C4H12CoN2O6S2 (P21/c): theory against experiment

Volume: calculated: r2SCAN+rVV10 8.72 Å³/atom | experiment: 9.17 Å³/atom (293 K, diffraction)